Relaxed structures from a DFT study of interstitial Ag in HfSiO4 (I41/amd)

They can include metastable forms and reference structures, such as a clean host or a free molecule. Learned potentials proposed many of the starting structures, and made any amorphous part.

A periodic cell (AgHf16O64Si16, charge -4, atomic moments summing to 0.7 μB), relaxed in DD-RSH-CAM with forces of up to 0.11 eV/Å left:
97
Lattice="6.5812 -6.5812 5.9708 6.5812 6.5812 5.9708 -6.5812 -6.5812 5.9708" pbc="T T T"
O -1.193 -1.66 2.667
O 1.223 -1.663 2.694
Si 0.003 -1.653 3.746
Hf 3.294 1.721 3.657
O 3.306 -0.443 4.136
O 3.322 -2.849 4.164
O 0.004 -2.866 4.816
O -0.021 -0.461 4.825
Si 3.274 -1.62 5.231
Hf 0.09 -4.931 5.252
O -4.349 -5.299 5.392
O 4.444 -5.308 5.367
O -1.965 -4.997 5.574
O 2.09 1.668 5.614
O 4.518 1.687 5.61
O 2.214 -4.821 5.694
Si -3.088 -5.99 6.228
O 2.037 -1.616 6.269
O 4.441 -1.629 6.342
Si 3.605 -4.809 6.733
Hf -0.017 -1.638 6.724
Si 3.304 1.712 6.661
Hf 6.632 4.954 6.738
Hf 6.472 -1.978 6.898
O 5.315 -4.069 6.968
O 0.022 -6.141 7.149
O 0.018 -3.724 7.138
O 6.588 0.422 7.099
O 6.611 2.854 7.148
O 6.586 -6.144 7.153
O 3.288 0.499 7.715
O 3.312 2.924 7.745
O -3.244 -6.161 7.843
O 3.454 -6.052 7.816
O 3.132 -3.676 7.878
Si 6.495 -4.725 8.11
O -3.074 -3.585 8.055
Hf 3.313 -8.124 8.227
Si 0.021 -4.928 8.225
Hf 3.262 -1.639 8.223
Si 6.595 1.609 8.182
Hf -3.27 -8.287 8.25
O -1.19 -8.24 8.62
O 1.179 -1.654 8.599
O 1.22 -8.251 8.654
O -1.201 -1.592 8.654
O 5.347 -1.638 8.706
O 7.807 -1.526 8.686
O 5.384 1.649 9.238
O 7.742 -4.996 9.333
O -1.173 -4.935 9.301
O 1.229 -4.921 9.296
O 7.778 1.614 9.316
O 5.384 -4.87 9.363
Hf 3.31 1.653 9.58
Si -0.003 -8.218 9.729
Hf 3.305 -4.81 9.724
Si 0.011 -1.668 9.716
Si 6.596 -1.635 9.735
Hf 9.864 1.603 9.691
O 3.294 -0.464 9.873
O 3.291 -9.402 10.123
O 3.316 -6.981 10.103
O 9.806 -0.472 10.088
O 3.295 -2.766 10.181
O 9.845 -2.844 10.282
O -0.003 -6.937 10.655
O -0.103 -9.447 10.77
O -0.008 -2.872 10.781
O 6.674 -2.838 10.801
O 0.048 -0.474 10.794
O 6.562 -0.44 10.834
Hf 6.614 -4.937 11.127
Hf -0.1 -11.567 11.203
Si 3.301 -8.181 11.199
Hf 0.009 -4.992 11.203
Si 9.874 -1.59 11.256
Si 3.374 -1.46 11.281
O 2.106 -4.917 11.61
O 4.517 -4.916 11.638
O 4.521 -8.194 12.262
O 2.095 -8.125 12.266
O 4.595 -1.986 12.325
O 2.073 -1.781 12.324
O 11.103 -1.575 12.301
O 8.687 -1.524 12.347
Si 3.303 -4.918 12.695
Hf 6.582 -1.687 12.724
Ag 1.76 -10.396 12.858
O 6.6 -6.152 13.075
O 6.658 -3.734 13.07
O 3.303 -6.124 13.766
O 3.252 -3.749 13.814
Si 6.604 -4.935 14.138
Hf 3.298 -8.225 14.255
O 5.369 -4.92 15.16
O 7.803 -4.905 15.197

A periodic cell (AgHf16O64Si16, charge -5, atomic moments summing to 1.4 μB), relaxed in DD-RSH-CAM with forces of up to 0.14 eV/Å left:
97
Lattice="6.5812 -6.5812 5.9708 6.5812 6.5812 5.9708 -6.5812 -6.5812 5.9708" pbc="T T T"
Ag 1.645 0.296 1.492
O 1.217 -1.988 2.714
O -1.195 -1.661 2.653
Hf 3.24 1.662 3.564
Si 0.023 -1.694 3.733
O 3.269 -2.788 4.099
O 3.335 -0.398 4.117
O 0.039 -0.466 4.787
O -0.019 -2.862 4.872
Si 3.298 -1.608 5.197
Hf 0.121 -4.955 5.298
O 4.508 -4.578 5.32
O -1.996 -4.93 5.516
O -4.325 -4.601 5.478
O 2.121 1.626 5.637
O 2.258 -5.006 5.665
O 4.602 1.573 5.868
O 2.091 -1.663 6.289
O 4.492 -1.616 6.294
Si -3.127 -5.011 6.74
Si 3.654 -5.028 6.7
Hf -0.003 -1.673 6.722
Hf 6.59 -1.656 6.712
Si 3.286 1.611 6.747
Hf 6.555 4.869 6.735
O 5.284 -5.679 7.041
O 0.175 -6.175 7.087
O 6.645 2.803 7.131
O -0.109 -3.77 7.155
O 6.521 -3.621 7.203
O 6.683 0.387 7.178
O -3.231 -3.622 7.721
O 3.117 -6.176 7.838
O 3.4 -3.771 7.769
O 3.219 0.394 7.823
O 3.242 2.839 7.815
O -1.992 -5.678 7.885
Hf -3.265 -8.295 8.19
Hf 3.289 -8.21 8.21
Si -0.362 -5.027 8.225
Si 6.418 -5.009 8.185
Hf 3.294 -1.674 8.204
Si 6.609 1.613 8.225
O -1.157 -8.259 8.611
O 1.236 -8.252 8.646
O 1.2 -1.662 8.636
O -1.201 -1.617 8.63
O 5.355 -1.596 8.634
O 7.783 -1.639 8.647
O 5.367 1.64 9.223
O 1.034 -5.006 9.26
O 7.786 1.64 9.345
O 5.287 -4.929 9.409
O 7.617 -4.6 9.446
Hf 3.17 -4.955 9.626
O -1.216 -4.575 9.605
Si 0.025 -8.233 9.713
Si -0.008 -1.607 9.728
Si 6.563 -1.629 9.705
Hf 3.294 1.681 9.73
Hf 9.895 1.681 9.69
O 3.389 -9.352 10.055
O 3.277 -6.991 10.134
O 3.307 -2.862 10.053
O 9.835 -2.828 10.09
O 3.252 -0.466 10.137
O 9.902 -0.429 10.127
O 0.038 -9.408 10.807
O -0.029 -7.01 10.769
O 0.024 -2.786 10.826
O 6.481 -2.771 10.84
O -0.044 -0.397 10.807
O 6.596 -0.41 10.762
Si 3.308 -8.21 11.191
Hf -0.022 -4.899 11.206
Hf 6.578 -4.899 11.165
Si 3.267 -1.693 11.192
Si 9.846 -1.652 11.182
Hf 0.051 -11.501 11.362
O 2.086 -4.943 11.55
O 4.505 -4.94 11.672
O 2.09 -8.221 12.249
O 2.073 -1.985 12.211
O 8.636 -1.672 12.249
O 4.517 -8.178 12.262
O 4.485 -1.66 12.273
O 11.029 -1.678 12.284
Si 3.263 -4.968 12.671
Hf 6.583 -1.628 12.684
O 6.653 -6.187 13.072
O 6.631 -3.742 13.081
O 3.19 -6.194 13.717
O 3.226 -3.778 13.764
Si 6.586 -4.97 14.148
Hf 3.281 -8.237 14.185
O 5.27 -5.008 15.026
O 7.751 -4.955 15.259

A periodic cell (AgHf16O64Si16, charge -5), relaxed in DD-RSH-CAM with forces of up to 0.11 eV/Å left:
97
Lattice="6.5812 -6.5812 5.9708 6.5812 6.5812 5.9708 -6.5812 -6.5812 5.9708" pbc="T T T"
O 1.235 -1.736 2.662
Si -0.198 -1.592 3.638
Hf 3.412 1.596 3.656
O -1.86 -1.928 3.831
O 3.304 -2.89 4.134
O 3.305 -0.471 4.117
O 0.145 -2.892 4.779
O 0.113 -0.496 4.874
Hf 0.057 -4.973 5.176
Si 3.323 -1.679 5.197
O -4.424 -5.003 5.584
O 2.156 -5.047 5.561
O 4.494 -4.966 5.625
O -2.057 -4.871 5.56
O 2.109 1.576 5.644
O 4.515 1.602 5.606
O 4.557 -1.648 6.231
O 2.159 -1.656 6.312
Hf 0.062 -1.713 6.633
Si -3.232 -4.981 6.669
Hf 6.678 -1.648 6.685
Si 3.312 1.586 6.692
Hf 6.65 5.02 6.721
Si 3.249 -5.141 6.865
O -0.169 -6.171 6.984
O 6.885 -6.06 6.964
O 6.693 -3.715 7.003
O 0.164 -3.801 7.079
O 6.632 0.448 7.098
O 6.583 2.859 7.153
O -3.203 -6.206 7.722
O -3.214 -3.792 7.764
O 3.333 -3.708 7.755
O 3.332 0.402 7.778
O 3.325 2.794 7.774
O 1.975 -5.696 7.92
Si 0.315 -5.051 8.146
Hf -3.325 -8.284 8.207
Hf 3.375 -1.7 8.161
Si 6.618 1.629 8.199
Hf 3.136 -8.357 8.266
Ag 4.918 -6.389 8.326
Si 6.616 -4.79 8.277
O 1.093 -8.216 8.542
O 5.413 -1.505 8.511
O -1.28 -8.231 8.647
O 7.822 -1.773 8.58
O -1.178 -1.732 8.589
O 1.251 -1.679 8.621
O -1.08 -5.066 9.197
O 7.97 -4.97 9.234
O 5.402 1.644 9.262
O 7.836 1.573 9.256
O 5.969 -3.633 9.376
O 1.103 -4.549 9.557
Si -0.054 -8.218 9.684
Hf 3.071 -4.911 9.689
Si 6.57 -1.984 9.658
Si 0.02 -1.677 9.673
Hf 3.284 1.635 9.692
Hf 9.927 1.588 9.772
O 2.774 -9.54 10.113
O 2.947 -6.975 10.14
O 9.915 -2.926 10.111
O 3.316 -2.839 10.084
O 9.944 -0.518 10.087
O 3.329 -0.436 10.12
O -0.013 -9.43 10.736
O 6.519 -0.598 10.681
O 0.007 -0.434 10.707
O 0.038 -7.011 10.759
O -0.031 -2.809 10.827
Si 3.42 -8.298 11.03
Hf 6.654 -4.901 11.087
O 7.066 -2.81 11.052
Hf 0.028 -11.526 11.197
Hf -0.006 -4.879 11.22
Si 3.337 -1.654 11.171
Si 9.958 -1.71 11.195
O 4.531 -4.953 11.518
O 2.099 -4.909 11.694
O 11.173 -1.829 12.233
O 4.547 -1.747 12.225
O 2.185 -8.252 12.265
O 4.519 -8.294 12.278
O 2.147 -1.672 12.259
O 8.789 -1.551 12.322
Hf 6.609 -1.63 12.621
Si 3.376 -4.967 12.673
O 6.578 -6.218 13.116
O 6.552 -3.776 13.134
O 3.387 -6.183 13.741
O 3.367 -3.766 13.759
Hf 3.315 -8.272 14.099
Si 6.58 -5.004 14.163
O 7.805 -5.014 15.224
O 5.391 -4.974 15.264

A periodic cell (AgHf16O64Si16, charge +2, atomic moments summing to 0.9 μB), relaxed in r2SCAN:
97
Lattice="6.5812 -6.5812 5.9708 6.5812 6.5812 5.9708 -6.5812 -6.5812 5.9708" pbc="T T T"
O 1.244 -1.711 2.611
O -1.176 -1.993 2.72
Hf 3.314 1.648 3.734
Si 0.14 -1.821 3.767
O 3.282 -2.865 4.139
O 3.282 -0.429 4.137
O 0.025 -0.478 4.726
O 0.124 -2.934 4.892
Hf -0.002 -4.981 5.24
Si 3.287 -1.645 5.218
O -4.516 -4.962 5.631
O 2.07 -4.952 5.619
O -2.079 -4.923 5.634
O 2.071 1.624 5.644
O 4.504 1.639 5.642
O 4.523 -4.92 5.676
O 4.505 -1.653 6.296
O 2.069 -1.619 6.301
Si -3.296 -4.932 6.713
Si 3.265 -4.922 6.706
Hf 6.581 -1.594 6.689
Si 3.288 1.607 6.711
Hf 6.622 4.873 6.663
Hf 0.002 -1.666 6.753
O 6.709 -3.643 7.036
O -0.004 -6.159 7.134
O 6.572 0.44 7.121
O 6.59 2.848 7.104
O 6.609 -6.1 7.218
O -0.018 -3.721 7.16
O 3.207 -6.156 7.789
O -3.299 -6.147 7.795
O -3.304 -3.712 7.79
O 3.216 -3.715 7.799
O 3.305 0.413 7.797
O 3.255 2.824 7.787
Hf 3.134 -8.351 8.168
Hf -3.269 -8.225 8.198
Si -0.038 -4.942 8.209
Si 6.727 -4.747 8.168
Hf 3.292 -1.629 8.191
Si 6.581 1.644 8.21
O -1.235 -8.208 8.603
O 1.167 -8.229 8.595
O 5.367 -1.658 8.612
O -1.216 -1.626 8.618
O 1.212 -1.621 8.628
O 7.805 -1.641 8.626
Ag 5.153 -6.58 8.926
O 5.406 -4.589 9.208
O -1.234 -4.95 9.297
O 1.166 -4.927 9.308
O 7.828 -4.861 9.323
O 7.804 1.643 9.272
O 5.365 1.661 9.289
Si -0.039 -8.216 9.691
Hf 3.137 -4.809 9.731
Si -0.007 -1.623 9.703
Si 6.582 -1.642 9.69
Hf 3.291 1.632 9.71
Hf 9.867 1.646 9.69
O 3.212 -9.444 10.103
O 3.243 -7.002 10.107
O 9.91 -2.859 10.127
O 3.256 -2.821 10.115
O 3.305 -0.41 10.105
O 9.885 -0.422 10.124
O -0.021 -9.436 10.741
O -0.005 -6.999 10.766
O -0.006 -2.853 10.778
O 6.587 -2.847 10.795
O -0.012 -0.428 10.814
O 6.573 -0.437 10.779
Hf -0.002 -11.49 11.146
Si 3.274 -8.238 11.195
Hf -0.03 -4.94 11.203
Hf 6.619 -4.877 11.239
Si 3.289 -1.605 11.19
Si 9.894 -1.639 11.2
O 4.501 -4.948 11.542
O 2.066 -4.902 11.609
O 4.525 -8.246 12.231
O 2.072 -8.194 12.275
O 8.646 -1.683 12.261
O 2.072 -1.622 12.258
O 4.504 -1.635 12.259
O 11.082 -1.625 12.331
Si 3.312 -4.938 12.672
Hf 6.551 -1.637 12.667
O 6.568 -6.148 13.062
O 6.574 -3.723 13.095
O 3.306 -6.154 13.748
O 3.324 -3.717 13.744
Hf 3.289 -8.222 14.182
Si 6.573 -4.952 14.17
O 7.792 -4.954 15.245
O 5.364 -4.949 15.257

A periodic cell (AgHf16O64Si16, atomic moments summing to 0.8 μB), relaxed in r2SCAN:
97
Lattice="6.5812 -6.5812 5.9708 6.5812 6.5812 5.9708 -6.5812 -6.5812 5.9708" pbc="T T T"
Ag 1.494 0.001 1.964
O -1.217 -1.68 2.656
O 1.226 -2.146 2.799
Si -0.013 -1.743 3.758
Hf 3.325 1.674 3.762
O 3.262 -0.427 4.137
O 3.377 -2.876 4.173
O 0.027 -0.446 4.761
O -0.127 -2.884 4.904
Hf -0.019 -4.945 5.24
Si 3.281 -1.639 5.228
O -2.081 -4.863 5.592
O 4.438 -4.9 5.593
O 2.055 1.635 5.625
O 4.476 1.63 5.649
O -4.521 -4.954 5.703
O 2.033 -4.936 5.654
O 2.052 -1.674 6.294
O 4.489 -1.601 6.316
Si -3.234 -4.888 6.717
Si 3.26 -4.939 6.718
Hf -0.021 -1.656 6.732
Hf 6.567 -1.598 6.711
Si 3.254 1.634 6.728
Hf 6.504 4.827 6.712
O -0.03 -6.152 7.147
O 6.144 -5.957 7.113
O 6.515 -3.605 7.12
O 6.578 0.422 7.143
O 6.518 2.804 7.099
O -0.028 -3.717 7.177
O 3.262 -6.154 7.801
O -2.943 -6.09 7.788
O -3.301 -3.697 7.817
O 3.276 -3.72 7.788
O 3.251 0.421 7.811
O 3.256 2.854 7.801
Hf -3.218 -8.365 8.228
Hf 3.283 -8.231 8.221
Si -0.024 -4.942 8.23
Si 6.396 -4.759 8.228
Hf 3.279 -1.655 8.218
Si 6.561 1.631 8.225
O -1.183 -8.239 8.623
O 1.231 -8.216 8.633
O -1.231 -1.616 8.648
O 1.205 -1.636 8.636
O 5.344 -1.631 8.643
O 7.783 -1.632 8.647
O 1.197 -4.954 9.299
O -1.211 -4.903 9.346
O 7.694 -4.749 9.287
O 5.335 1.634 9.279
O 7.769 1.623 9.311
O 5.278 -4.825 9.37
Si 0.02 -8.227 9.707
Hf 3.237 -4.948 9.722
Si -0.008 -1.63 9.721
Si 6.561 -1.64 9.72
Hf 3.269 1.632 9.715
Hf 9.845 1.632 9.718
O 3.267 -9.45 10.124
O 3.293 -7.02 10.123
O 3.294 -2.882 10.086
O 9.862 -2.862 10.136
O 9.847 -0.43 10.137
O 3.27 -0.445 10.162
O -0.001 -9.442 10.774
O -0.009 -7.005 10.778
O -0.029 -2.878 10.765
O 6.561 -2.849 10.812
O 0.007 -0.438 10.835
O 6.549 -0.427 10.802
Hf -0.065 -11.498 11.199
Si 3.279 -8.234 11.206
Hf -0.017 -4.941 11.206
Hf 6.551 -4.934 11.212
Si 3.28 -1.703 11.201
Si 9.835 -1.644 11.21
O 2.055 -4.956 11.62
O 4.49 -4.977 11.643
O 2.055 -8.227 12.276
O 4.486 -8.216 12.297
O 2.07 -1.867 12.256
O 4.505 -1.71 12.277
O 11.039 -1.656 12.29
O 8.622 -1.646 12.282
Si 3.269 -4.988 12.701
Hf 6.569 -1.65 12.696
O 6.58 -6.162 13.097
O 6.578 -3.733 13.117
O 3.245 -6.193 13.781
O 3.306 -3.8 13.803
Hf 3.27 -8.223 14.199
Si 6.574 -4.955 14.191
O 5.354 -4.973 15.267
O 7.781 -4.952 15.283

A periodic cell (AgHf16O64Si16, charge -2, atomic moments summing to 0.8 μB), relaxed in r2SCAN:
97
Lattice="6.5812 -6.5812 5.9708 6.5812 6.5812 5.9708 -6.5812 -6.5812 5.9708" pbc="T T T"
O -1.127 -1.665 2.613
O 1.25 -1.598 2.657
Si 0.047 -1.621 3.743
Hf 3.243 1.66 3.755
O 3.248 -2.85 4.147
O 3.259 -0.405 4.187
O 0.013 -2.847 4.78
O 0.026 -0.414 4.835
Hf -0.015 -4.9 5.225
Si 3.274 -1.643 5.238
O -2.105 -4.901 5.625
O 4.513 -4.879 5.596
O 4.477 1.653 5.649
O -4.519 -4.937 5.672
O 2.068 -4.92 5.67
O 2.045 1.694 5.66
O 4.47 -1.686 6.335
O 2.057 -1.645 6.319
Si -3.296 -4.917 6.731
Si 3.326 -4.919 6.698
Hf 6.568 -1.621 6.681
Si 3.267 1.604 6.723
Hf 6.598 4.941 6.705
Hf 0.008 -1.48 6.763
O 6.572 -6.145 7.125
O -0.151 -5.976 7.095
O -0.092 -3.558 7.1
O 6.56 0.449 7.142
O 6.584 2.867 7.132
O 6.594 -3.702 7.158
O 3.48 -6.166 7.716
O -3.293 -6.13 7.81
O -3.314 -3.692 7.796
O 3.299 -3.724 7.797
O 3.286 0.382 7.781
O 3.325 2.789 7.827
Hf 3.446 -8.344 8.215
Hf -3.285 -8.205 8.206
Si 6.591 -4.93 8.204
Si -0.141 -4.744 8.178
Hf 3.294 -1.666 8.227
Si 6.585 1.659 8.223
O 5.367 -1.611 8.63
O 7.81 -1.567 8.59
O -1.312 -8.239 8.669
O -1.231 -1.574 8.665
O 1.211 -1.612 8.655
Ag 1.474 -6.817 8.789
O 7.815 -4.957 9.265
O -1.306 -4.853 9.297
O 5.392 -4.931 9.288
O 1.092 -4.65 9.257
O 5.366 1.648 9.296
O 7.814 1.664 9.285
Si 0.053 -8.376 9.621
Hf 3.322 -4.952 9.701
Si -0.009 -1.623 9.729
Si 6.605 -1.596 9.692
Hf 3.253 1.615 9.724
Hf 9.907 1.672 9.69
O 3.299 -9.463 10.126
O 3.716 -7.064 10.132
O 3.275 -2.847 10.126
O 9.832 -2.836 10.113
O 3.311 -0.426 10.121
O 9.855 -0.403 10.166
O 6.657 -2.857 10.688
O -0.188 -7.049 10.838
O -0.032 -2.844 10.804
O -0.042 -0.432 10.827
O 6.605 -0.397 10.788
O -0.011 -9.434 10.89
Hf 0.009 -11.514 11.183
Si 3.371 -8.22 11.192
Hf -0.049 -4.961 11.199
Hf 6.515 -4.909 11.178
Si 3.289 -1.636 11.196
Si 9.837 -1.644 11.222
O 2.017 -4.991 11.604
O 4.421 -5.01 11.554
O 2.109 -8.152 12.226
O 4.528 -8.254 12.34
O 8.654 -1.7 12.341
O 11.092 -1.706 12.262
O 2.061 -1.627 12.258
O 4.484 -1.584 12.28
Si 3.251 -4.945 12.671
O 6.125 -3.763 12.818
Hf 6.537 -1.728 12.77
O 6.662 -6.007 13.153
O 3.247 -3.707 13.728
O 3.305 -6.132 13.787
Hf 3.286 -8.206 14.181
Si 6.656 -4.609 14.191
O 7.324 -2.977 14.494
O 7.807 -5.146 15.329
O 5.391 -4.806 15.259

A periodic cell (AgHf16O64Si16, charge -4, atomic moments summing to 0.7 μB), relaxed in r2SCAN:
97
Lattice="6.5812 -6.5812 5.9708 6.5812 6.5812 5.9708 -6.5812 -6.5812 5.9708" pbc="T T T"
O -1.255 -1.647 2.63
O 1.207 -1.611 2.67
Si -0.047 -1.632 3.707
Hf 3.228 1.666 3.77
O 3.267 -2.851 4.156
O 3.274 -0.41 4.192
O 0.004 -2.851 4.766
O -0.045 -0.438 4.836
Hf 0.017 -4.918 5.119
Si 3.282 -1.646 5.237
O -2.097 -4.932 5.403
O 4.553 -4.899 5.624
O 4.507 1.661 5.632
O -4.415 -4.931 5.7
O 2.106 -4.949 5.656
O 2.072 1.69 5.666
O 4.484 -1.683 6.317
O 2.058 -1.643 6.305
Si 3.346 -4.932 6.719
Hf 0.003 -1.553 6.744
Hf 6.579 -1.613 6.653
Si 3.319 1.631 6.722
Hf 6.53 4.946 6.727
Si -3.101 -4.84 6.805
O -0.386 -6.014 6.91
O 6.598 -6.13 7.135
O -0.022 -3.619 7.082
O 6.598 0.434 7.112
O 6.627 2.884 7.112
O 6.607 -3.691 7.168
Si -1.056 -4.72 7.736
O -3.427 -6.156 7.839
O 3.439 -6.156 7.776
O 3.318 -3.707 7.788
O 3.319 0.382 7.756
O 3.342 2.81 7.829
Hf -3.264 -8.177 8.23
Si 6.596 -4.921 8.217
Hf 3.293 -1.665 8.221
Si 6.652 1.657 8.159
Hf 3.007 -8.321 8.364
Ag 1.146 -6.467 8.379
O -1.22 -1.63 8.64
O 1.22 -1.625 8.641
O 5.353 -1.621 8.611
O 7.791 -1.544 8.596
O -1.207 -8.227 8.657
O 5.431 1.634 9.214
O 7.877 1.659 9.24
O 7.772 -4.995 9.337
O 5.376 -4.909 9.282
O -1.231 -4.895 9.353
O 1.329 -4.689 9.507
Si 0.246 -8.294 9.602
Si 0.001 -1.625 9.72
Si 6.585 -1.62 9.667
Hf 3.302 1.617 9.707
Hf 9.98 1.665 9.714
Hf 3.282 -4.934 9.763
O 9.863 -2.844 10.114
O 3.28 -0.457 10.093
O 3.304 -9.474 10.182
O 3.447 -6.999 10.166
O 3.35 -2.859 10.152
O 9.856 -0.414 10.154
O 6.613 -2.872 10.678
O 6.621 -0.42 10.739
O 0.076 -9.429 10.848
O -0.084 -7.052 10.823
O -0.019 -2.825 10.799
O -0.009 -0.405 10.79
Hf 0.061 -4.938 11.119
Hf 0.126 -11.496 11.213
Si 3.297 -8.215 11.214
Hf 6.531 -4.94 11.185
Si 3.264 -1.633 11.209
Si 9.877 -1.649 11.224
O 4.465 -5.018 11.572
O 2.075 -4.984 11.755
O 11.141 -1.655 12.192
O 4.502 -8.271 12.318
O 2.089 -8.115 12.285
O 8.643 -1.755 12.265
O 2.043 -1.654 12.268
O 4.464 -1.581 12.289
Si 3.338 -4.937 12.736
Hf 6.533 -1.72 12.705
O 6.17 -3.77 12.84
O 6.69 -6.026 13.158
O 2.909 -10.205 13.81
O 3.417 -6.131 13.831
O 3.346 -3.694 13.775
Hf 3.251 -8.225 14.208
Si 6.711 -4.619 14.188
O 7.491 -2.904 14.414
O 7.846 -5.113 15.33
O 5.457 -4.765 15.272
